DFT results

triclinic rubrene (C42H28); r²SCANh; calculated band gap: 1.91 eV; vs observed: band gap 2.9 eV (lower end of the quoted range of measured gaps)
tetragonal Ti4TaC5 (space group I4/m, #87), pressurized to 10 GPa; HSEsol+SOC; calculated band gap: 0.00 eV
monoclinic ZrTi2GeO8 (space group Cm, #8), pressurized to 10 GPa; DFT-r2SCAN; calculated band gap: 2.98 eV
triclinic FeTeCl7 (space group P1, #1), pressurized to 4 GPa; r²SCAN0; calculated band gap: 3.78 eV
hexagonal HfTi2C2 (space group P6_3/mmc, #194); WC; calculated band gap: 0.00 eV
tetragonal LiBiO2 (space group P4/nmm, #129); DD-RSH-CAM; calculated band gap: 1.93 eV
TiRuSi (space group Pnma); DFT-r2SCAN; calculated band gap: 0.00 eV
CAl4Cl6O (space group R3m), at 1 GPa; evGW0@PBEsol; calculated band gap: 4.40 eV
tetragonal MgCu4P2 (space group P4_2/mnm, #136); DFT-HSE06; calculated band gap: 0.00 eV
triclinic CaZrSiGeO7 (space group P1, #1), -1.6% (001) biaxial strain; DFT-r2SCAN; calculated band gap: 5.27 eV
trigonal ordered ZrS0.2Se1.8 (space group P3m1, #156), -2% (0001) biaxial strain; TASK; calculated band gap: 0.74 eV
tetragonal Pb3Sn2Se5 (space group I4/mmm, #139), +1% equibiaxial strain in (001), other strain components zero; DFT-r2SCAN (remark: doubtful: the gap is so narrow that the bands may be crossed or inverted); calculated band gap: 0.12 eV
orthorhombic Yb2AgAuIn4 (space group Amm2, #38), [010] axis strained by +3%, remaining dimensions unchanged; DFT-r2SCAN; calculated band gap: 0.00 eV
CsCl-type IrAl, uniaxially strained by +2% along [110]; DFT-HSE06; calculated band gap: 0.00 eV
tetragonal CaAg2SnTe4 (space group I-42m, #121); WC; calculated band gap: 0.58 eV
orthorhombic Fe7Ni (space group Pmmm, #47), -2.25% (001) biaxial strain; PBEsol+DMFT; calculated band gap: 0.00 eV